crystal, space group, system, theory, remark, result, lab value
Ga2InB3N6, R3, at 3 GPa, r2SCAN+rVV10, -, computed band gap 2.23 eV, -
NbO₆Pb₂Sn, P4/mmm, -, DFT-PBEsol, -, volume 13.5 Å³ per atom, -
Ta2NbMoC4, C2/m, +1.5% biaxial strain in the (100) plane, MACE-MPA-0 (machine-learned potential), -, "energy relative to the unstrained cell 8.878 meV/atom; mean in-plane stress, positive in tension 8.333 GPa", -
rhombohedral BiFeO₃, R3c, -, DFT-PBE, without LO-TO splitting, highest zone-center phonon 546 cm⁻¹, "highest zone-centre phonon 598.84 cm⁻¹ (R3c, E mode, highest Raman-active mode)"
MoNbW₂, Imm2, +1.8% shear deformation between [001] and [100], DFT-PBE, -, mean distance to the nearest neighbour 2.736 Å; shortest distance from W to its first shell of neighbours 2.728 Å; longest distance from W to its first shell of neighbours 2.820 Å, -
wurtzite Si₀.₅Ge₀.₅, -, -, GW (G0W0@PBE), -, computed smallest direct gap 1.089 eV, -
ordered Mo₀.₅W₀.₅N, P-6m2, "P-6m2 site ordering, fraction of unlike pairs = 8%", WC, doubtful: it includes the strain energy of another functional's geometry, formation energy -0.40 eV per atom, -
NOZr₂, R-3m, under 5 GPa pressure, DFT-PBEsol, -, volume 11.6 Å³ per atom, -
BiGaPt₂, Pmmn, biaxially strained by -3% in the (001) plane, DFT-PBEsol, -, lattice constant a 3.961 Å; lattice constant b 5.353 Å; lattice constant c 7.266 Å; density 14.42 g/cm³; mean distance to the nearest neighbour 2.601 Å; shortest distance from Pt to its first shell of neighbours 2.529 Å, -
HfS₂, I-42d, -, DFT (LDA), -, shear modulus (Hill average) 8.57 GPa; Young's modulus (Hill average) 22.57 GPa; energy relative to the octahedral (1T) structure 451.0 meV/atom; Poisson's ratio (Hill average) 0.317; longitudinal speed of sound in a polycrystal 2.456 km/s, -
C15 Al₂Y, -, biaxially strained by +0.5% in the (001) plane, PET-MAD-S 1.6 (machine-learned potential), -, lowest optical phonon at the zone centre (negative if imaginary) 141.9 cm⁻¹, -
RuCo3, P-6m2, -, WC, -, magnetic moment 1.14 μB per atom, -
wurtzite GaN, P63mc, -, DFT-PBEsol, -, shear modulus (Hill average) 108.2 GPa; Young's modulus (Hill average) 272.6 GPa; elastic constant C11 346.2 GPa; elastic constant C12 127.5 GPa; elastic constant C13 91.79 GPa, "shear modulus 118 GPa, Young's modulus 323 GPa (single crystal, 298 K), C11 374 GPa (wurtzite), C12 145 GPa (wurtzite), C13 106 GPa (wurtzite)"
InAl2PAs2, I-4m2, at 0.5 GPa, DFT-PBE, -, hole mass (harmonic mean over directions) 0.208 m_e, -
rock-salt NZr, -, biaxially strained by +2% in the (001) plane, DFT-PBEsol, -, volume 12.2 Å³ per atom, unstrained NZr (Fm-3m): volume 11.99 Å³/atom (diffraction)
MoO₉W₂, Cmmm, -, DFT-PBEsol, doubtful: the gap is so narrow that the bands may be inverted, hole mass (harmonic mean over directions) 1.855 m_e, -